Calculated properties

HSE06@PBE predicts that orthorhombic AgH₂LiO₂ (Pma2, orthorhombic) has a computed band gap of 3.0 eV.
optB88-vdW predicts that tetragonal Fe₂O₈Sb₂Sr₂Zn (I4/mmm, tetragonal) has a magnetic moment of 0.4 μ_B/atom.
GLLB-SC gives orthorhombic CLi (Immm, orthorhombic) ((001) biaxial strain, ε∥ = +2.4%, ε⊥ = 0) a computed band gap of 6.0 eV.
DFT (PBEsol) predicts that orthorhombic Hf₂O₈TiZr (Cmmm, orthorhombic) has a longest Zr bond length in the first coordination shell of 2.104 Å.
PBE+U predicts that tetragonal CdO₄V₂ (I4₁/a, tetragonal) has an a of 6.313 Å and a c-axis lattice parameter of 8.725 Å.
DFT (r2SCAN) predicts that Cd2HgZnS4 (P3m1) (-1.6% biaxial strain in the (0001) plane) has a directional harmonic mean hole mass ⟨1/mh*⟩⁻¹ of 0.356 m_e, a strain energy Es of 4.011 meV per atom and an average in-plane stress (σxx + σyy)/2 (tensile > 0) of -1.565 GPa.
DFT (PBEsol) predicts that trigonal AlGaN₂ (P3m1, trigonal) (under uniaxial strain of -1% in the [0001] direction) has a strain energy Es of 1.188 meV per atom and a uniaxial normal stress (compression negative) of -3.370 GPa.
DFT-LDA predicts that Au2SrSnO4 (P-3m1) (+1.2% biaxial strain in the (10-10) plane) has a cell volume per atom of 17 Å³/atom.
Stillinger-Weber (force field) predicts that orthorhombic SeTe₂Zn₃ (Cmc2₁, orthorhombic) (+4.5% (001) biaxial strain) has a strain energy Es of 36.73 meV per atom and an average in-plane stress (σxx + σyy)/2 (tensile > 0) of 4.756 GPa.
DFT (PBE) predicts that rhombohedral SSeSn₂ (R-3m, rhombohedral) (fixed Pb₂SSe cell) has a G_Hill of 26.01 GPa, a Young's modulus E in the Hill approximation of 63.04 GPa, an elastic constant C11 of 69.02 GPa, an elastic constant C12 of 17.57 GPa, an elastic constant C13 of 22.95 GPa and an elastic constant C33 of 62.98 GPa.
DFT (PBEsol) predicts that orthorhombic S₄SnSr₂ (Ama2, orthorhombic) (-1.2% (010) biaxial strain) has a cell volume per atom of 26 Å³/atom. When unstrained S4SnSr2 (Ama2) is measured, the volume is 26.61 Å³/atom (diffraction).
hybrid DFT (HSE06) gives a nanosheet of Bi₂GaSbTe₆ (fixed Bi₂InSbTe₆ cell) an ionization potential (IP) of 5.4 eV.
DFT (PBEsol) gives rhombohedral Ag₃BO₃ (R32, rhombohedral) (under uniaxial strain of +2.4% in the [0001] direction) a cell volume per atom of 13 Å³/atom. When unstrained Ag3BO3 (R32) is measured, the volume is 13.59 Å³/atom (diffraction).
DFT (r2SCAN) predicts that a nanosheet of HfSSe (biaxial in-plane strain ε = +1%) has a strain energy Es of 2.208 meV per atom and an average in-plane stress (tensile positive) of 0.945 N/m.
DFT (PBE) predicts that orthorhombic NbO₈Ti₃ (Immm, orthorhombic) (remark: doubtful: it includes the strain energy of another functional's geometry) has a heat of formation of -2.9 eV per atom.
DFT (PBE) gives orthorhombic Ge₈Ni₅Sc₉ (Immm, orthorhombic) a magnetic moment of 0.0 μ_B/atom.